According to r²SCAN+D4, AgInSe2 (R-3m) (-0.75% equibiaxial strain in (11-20)) has a mean atomic volume of 22.1 A^3/atom. In the lab, unstrained AgInSe2 (I-42d) shows a volume of 27.27 Å³/atom (diffraction).

At the r²SCAN level, C15 LaRh2 (Fd-3m) shows a cell length a of 7.651 Å, a mass per unit volume of 10.22 g cm⁻³ and an average distance from each atom to its closest neighbor of 2.861 Å. In experiments on it, a = 7.64 Å (experimental value quoted from earlier work).

At the r²SCAN level, Zn2Si2SbAs3 (C2) shows a hole conductivity effective mass (directional harmonic mean) of 0.163 mₑ, a highest Γ-point phonon frequency of the simulation cell of 382.6 cm^-1 and an energy of mixing ΔE_mix (reference states: ZnSiAs2 and ZnSiSb2, both in space group I-42d) of 20.86 meV per atom.

According to PET-OMAD-S (machine-learned potential), InGaPAs (P3m1) has a VRH shear modulus G of 32.01 GPa, a Hill-averaged Young's modulus of 82.01 GPa, an elastic stiffness c11 of 107.3 GPa, an elastic stiffness c12 of 46.44 GPa, an elastic stiffness c13 of 30.56 GPa and an elastic stiffness c33 of 132.5 GPa.

At the rSCAN level, Cd3HgSb4As4 (R3m) shows an average DOS within approximately ±0.4 eV of the Fermi level of 0.371 states/eV per atom.

According to GGA-PBEsol, MgP2 (Pna21) has a formation energy from the elements of -0.36 eV/atom.

At the rev-vdW-DF2 level, SrAu4In (F-43m) shows a formation energy from the elements of -0.43 eV/atom.

At the r²SCAN level, BaPtSn3 (I4mm) shows an out-of-plane (c-axis) ρλ product of 26.30 10⁻¹⁶ Ω m².